Al2GaSb3 [P3m1, No. 156] by r2SCAN => lattice constant a 4.363 Å, c 21.35 Å, volumetric mass density 4.615 g/cc, average nearest-neighbor distance 2.667 Å
ordered BaIn2.5Al1.5 [P-4m2, No. 115] by r2SCAN => lattice constant a 4.841 Å, c 11.74 Å, volumetric mass density 5.611 g/cc, average nearest-neighbor distance 2.984 Å, shortest Al nearest-neighbour distance 2.735 Å, distance from Al to its farthest first-shell neighbor 2.804 Å
S2Se2Te2W3 [P3m1, No. 156], at 1 GPa by HSE06+D3 => lattice constant a 3.285 Å, c 20.04 Å, volumetric mass density 9.124 g/cc, average nearest-neighbor distance 2.505 Å, shortest W nearest-neighbour distance 2.405 Å, distance from W to its farthest first-shell neighbor 2.687 Å
Ag3Pt [Pm-3m, No. 221] by PBEsol => lattice constant a 4.008 Å, volumetric mass density 13.38 g/cc, average nearest-neighbor distance 2.834 Å
CrB-type manganese monoboride, -1.6% biaxial strain in the (010) plane by PBEsol => lattice constant a 2.866 Å, b-axis length 7.609 Å, c 2.889 Å, volumetric mass density 6.931 g/cc, average nearest-neighbor distance 1.948 Å, shortest Mn nearest-neighbour distance 2.110 Å; vs measured: MnB (Cmcm): a = 3.01, b = 7.639, c = 2.942 Å (single crystal, single-crystal X-ray diffraction, on the paper's own axes); unstrained MnB (Pnma): density = 6.2 g/cm³ (288 K)
Fe2CoPd [Cmmm], +1.5% biaxial strain in the (001) plane by PBEsol => lattice constant a 5.660 Å, b-axis length 12.99 Å, c 2.680 Å, volumetric mass density 9.344 g/cc, average nearest-neighbor distance 2.445 Å, shortest Pd nearest-neighbour distance 2.617 Å
Ge5SiC4 [Cm] by PBEsol => lattice constant a 9.689 Å, b-axis length 3.177 Å, c 9.552 Å, volumetric mass density 5.215 g/cc, average nearest-neighbor distance 1.901 Å, ∠(a, c) of the conventional cell 108.0 deg
Au2GaSn2 [Cmc21, No. 36] by PBEsol => lattice constant a 4.270 Å, b-axis length 12.94 Å, c 8.570 Å, volumetric mass density 9.836 g/cc, average nearest-neighbor distance 2.666 Å